DFT results

We ran HSE06 with spin-orbit coupling on Al3BC3 [Imm2, #44] and found that its difference between the direct and fundamental band gaps (HSE06+SOC) is 0.19 eV and its decrease in the HSE06 bandgap on including SOC is 0.00 eV.

We ran DFT-r2SCAN on promethium hexaboride [Pm-3m, #221] and found that its atomic volume is 10.0 Å3/atom.

We ran DFT-HSE06 on potassium germanium bromide [Pnma, #62] and found that its atomic volume is 32.0 Å3/atom.

We ran GW (G0W0 from HSE06) on AgBe2AlO4 [R-3m] (start: HSE06) and found that its calculated band gap Eg is 4.08 eV.

We ran an optimally tuned hybrid (PBE-based, with a spin-orbit correction) on HgAl2S4 [P-42c, #112] and found that its excess of the minimum direct energy gap over Eg as predicted by the optimally tuned hybrid is 0.16 eV.

We ran DFT-r2SCAN on Ti2Co2GeTe(101) surface [I-42d, #122] (spin polarisation off) and found that its IP is 3.80 eV.

We ran DFT-r2SCAN on β-PbO2 [P42/mnm] and found that its atomic volume is 14.1 Å3/atom. Experimentally, it has a volume of 13.88 Å³/atom (diffraction).

We ran r2SCAN+rVV10 on La4Rh3(211) surface [I-43d, #220] and found that its E_surf is 1.10 J m-2.